Simulation summary

We ran r²SCAN on a film with its surfaces parallel to the (001) planes of As2Mg (thickness of about 8 Å, with substitution of the outermost As by P) and found that its calculated minimum direct band gap is 1.427 eV. We ran GGA-PBEsol on a neutral Pt vacancy in Al3Pt (Cmcm, #63) (32-site supercell) and found that its density of electronic states g(E) within roughly 0.4 eV on either side of the Fermi level is 0.290 states/eV per atom. When Nb2PdZr2 (I4/mmm, #139) is calculated with MACE-MPA-0 (machine-learned potential), the lowest q = 0 optical phonon frequency ν_opt (minus sign if imaginary) is 87.87 cm-1. We ran HSE06@PBE on a two-dimensional structure of Sb2S3 (diantimony trisulfide) and found that its ionisation energy is 5.69 eV. We ran HSE on a (100) slab of AsCaZn (C2/m, #12) (9.8-Å-thick slab) (remark: doubtful: it includes the strain energy of another functional's geometry) and found that its surface energy γ is 0.97 J m-2. We ran PBEsol+SOC on the (0001) surface of EuCd2Sb2 (P-3m1) (14.9 Å film) and found that its largest atomic spin magnetic moment is 6.572 μB and its largest orbital moment magnitude on any atom is 0.225 μB. We ran MVS on O4TiV (C2/m, #12) (remark: doubtful) and found that its harmonic average of the effective mass of holes over crystal directions is 2.795 m_e. When ZnInAl10 (C2/m) is calculated with r²SCAN, the density is 3.745 g cm⁻³, the average nearest-neighbor distance ⟨dNN⟩ is 2.799 angstrom, the a is 8.096 angstrom, the cell length b is 8.260 angstrom, the unit cell dimension c is 6.304 angstrom and the interaxial angle β in the conventional cell is 108.8 degrees. When a (110) slab of Ir3Ni (P4/mmm, #123) (5.7-Å-thick slab) is calculated with HSE, the density of electronic states g(E) within roughly 0.2 eV on either side of the Fermi level is 0.800 states/eV per atom. When P substituting for As in Rb2SnAs2 (Ibam) (1 in 12) is calculated with r²SCAN, the calculated largest eigenvalue gap in the neighborhood of the Fermi level is 1.227 eV and the calculated energy of the lowest unoccupied state relative to the highest occupied state is 1.227 eV. When a neutral Ca vacancy (site 3 of 3) in Ca5Mg (P4/mmm) (24-atom cell) is calculated with r2SCAN+D3(BJ)-ATM, the density of electronic states g(E) within roughly 0.4 eV on either side of the Fermi level is 1.033 states/eV per atom. We ran r²SCAN on a film with its surfaces parallel to the (100) planes of Fe2O3 (diiron trioxide) (thickness of about 10 Å, with substitution of the outermost Fe by Co) (remark: doubtful: the cell isn't fully relaxed) and found that its net magnetic moment μ is 1.07 Bohr magnetons per atom. We ran r²SCAN on N4Nb3O4Ta (Cm, #8) and found that its mixing energy relative to TaNO and NbNO in the C2/m structure is 4.569 meV/atom. When Mo2ReS4Se2 (Cm, #8) is calculated with MS0 (remark: doubtful: it includes the strain energy of another functional's geometry), the E_f is -0.54 eV/atom. We ran r2SCAN+rVV10+SOC on ZnSe (P4/nmm) and found that its cell volume per atom is 22.3 Å^3/atom. As measured, ZnSe (F-43m) has a volume of 22.55 Å³/atom (diffraction). We ran HSE on the (110) surface of LiMoOsAl (F-43m) (8.5 Å film) and found that its density of electronic states g(E) within roughly 0.2 eV on either side of the Fermi level is 0.445 states/eV per atom.